Computed values

hexagonal Ta₃AgS₆ [No. 193] | r²SCAN | abs. cross section per particle volume (small sphere in water, 400–700 nm) 4.5 μm²/μm³ | abs. cross section per particle volume (small sphere in water, 700–1350 nm) 6.8 μm²/μm³
orthorhombic PtRhGe₂ [No. 31] | r²SCAN | formation enthalpy -0.6 eV atom⁻¹
orthorhombic Hg₃K₂Ge₂Se₈ [No. 41] | r2SCAN with spin–orbit coupling | band gap Eg including spin-orbit coupling (r2SCAN) 1.19 eV
hexagonal GeNb₃S₆ [No. 193] | HSE06 | calculated bandgap 0.0 eV
triclinic Sr₃B₆O₁₃H₂ [No. 2] | r²SCAN | V/N 10 Å3/atom [measured: volume = 10.44 Å³/atom (298 K, diffraction)]
Cs2PdH4F10 [P21/c] | r²SCAN | density-of-states mass of conduction electrons 7.1 m₀ | effective density of states for electrons at room temperature 4.8e+20 cm^-3 | E_CB2 − E_CB1 0.03 eV | hole density-of-states effective mass 27 m₀ | 300 K effective density of valence-band states NV 3.4e+21 cm^-3 | VB1–VB2 splitting 0.00 eV
PtTi3Te6 [R-3] | r²SCAN | EFG tensor eigenvalue Vzz for Te 23.2 ×10²¹ V/m² | Te quadrupolar asymmetry parameter ηQ 0.13
tetragonal Zn₂AuSrGe [No. 107] | r²SCAN | plasma frequency ωp 5.47 eV | rms Fermi velocity ⟨v_F²⟩^(1/2) 9.05 ×10⁵ m/s | resistivity–mean free path product (ρλ) 15.4 ×10⁻¹⁶ Ω m² | minimum plasma frequency 4.89 eV | largest principal plasma frequency 6.47 eV | resistivity–mean free path product along the best axis 13.0 ×10⁻¹⁶ Ω m²
monoclinic TaZr₃Sc₂N₆ [No. 12] | r²SCAN | abs. cross section per particle volume (small sphere in water, 400–700 nm) 60 μm²/μm³ | abs. cross section per particle volume (small sphere in water, 700–1350 nm) 1.4 μm²/μm³
Cu3SbS3 [P212121] | r²SCAN | average Bader volume of Cu 13.8 Å³ | average Bader volume of Sb 24.0 Å³ | average Bader volume of S 22.8 Å³
monoclinic La₆As₂P₃Se [No. 12] | r2SCAN+rVV10 | bulk modulus K 76 GPa
C13H11AgClN3 [P-1] | r2SCAN+rVV10 | average Bader volume of Ag 24.2 Å³ | average Bader volume of C 10.3 Å³ | average Bader volume of N 13.0 Å³ | average Bader volume of H 6.1 Å³ | average Bader volume of Cl 29.7 Å³
MgTiZn2 [P4/mmm] | r²SCAN | modulus of rigidity 51.6 GPa | modulus of elasticity in tension 128 GPa | Poisson's ratio (μ) 0.24 | theoretical density 5.22 g/cc | bulk modulus under hydrostatic loading 83.2 GPa | universal anisotropy 1.8
monoclinic CrMnI₄ [No. 12] | HSE06 | size of the largest magnetic moment inside any manganese atomic sphere 4.59 μB | size of the largest magnetic moment inside any chromium atomic sphere 3.71 μB
tetragonal InZrSb [No. 129], 121Sb Mössbauer effect | r2SCAN+rVV10 | Sb Mössbauer shift δ (w.r.t. InSb) 0.55 mm/s | signed quadrupole coupling constant (QCC) of Sb -3.81 mm/s | EFG tensor eigenvalue Vzz for Sb 8.69 ×10²¹ V/m² | Sb quadrupolar asymmetry parameter ηQ 0.00
tetragonal In₂ZnRh₃ [No. 123] | r²SCAN | Rh 4d orbital occupancy per atom 8.6 | barycentre of the filled part of the Rh 4d band referenced to the Fermi energy -2.28 eV | Zn 3d orbital occupancy per atom 10 | barycentre of the filled part of the Zn 3d band referenced to the Fermi energy -6.99 eV | In 5s orbital occupancy per atom 1.0 | barycentre of the filled part of the In 5s band referenced to the Fermi energy -6.85 eV